- Ag₂VNbO₆ (#225): WC calculated smallest direct gap 0.346 eV
- ilmenite-type sodium niobium oxide: r²SCAN calculated smallest direct gap 4.563 eV [experiment: NaNbO3 (Pbcm): smallest direct gap 4.45 eV (295 K, spectroscopic ellipsometry)]
- barium plumbate (#74), ε_[100] = -1%, uniaxial: PBE calculated smallest direct gap 0.219 eV
- 2H-copper(I) aluminate: PBE+D3 calculated smallest direct gap 2.725 eV
- YInN₂ (#129), ε_[110] = -0.8%, uniaxial: HSE06@PBE calculated smallest direct gap 1.823 eV
- RbNbS₃ (#38): PBE (remark: doubtful: the gap is so narrow that the bands may be crossed or inverted) calculated smallest direct gap 1.085 eV
- ScSbSeTe₂ (#11): HSE06 calculated smallest direct gap 1.560 eV
- Mg₃ZnSe₄ (#8): HSE06@PBE calculated smallest direct gap 2.913 eV
- w-BN (P63mc): GW (G0W0 from PBE) calculated smallest direct gap 10.24 eV [experiment: BN (hexagonal (layered), P63/mmc): smallest direct gap 6.42 eV (film, 300 K, photocurrent excitation spectroscopy)]
- TiO2 (C2/m), on the lattice of ZrO2: PBEsol+U (remark: doubtful: a control may not isolate what it is meant to, or may not be quite as described) calculated smallest direct gap 2.748 eV [experiment: unstrained TiO2 (anatase, I41/amd): smallest direct gap 3.5 eV]
- CdZn₂S₂Te (#44), same cell size and shape as MgZn₂S₂Te: HSE06@PBE calculated smallest direct gap 1.497 eV
- strontium titanium oxide (#38), (010) plane strained biaxially by -1%: WC calculated smallest direct gap 2.462 eV [experiment: unstrained SrTiO3 (cubic perovskite, Pm-3m): smallest direct gap 3.77 eV (single crystal, 300 K, spectroscopic ellipsometry)]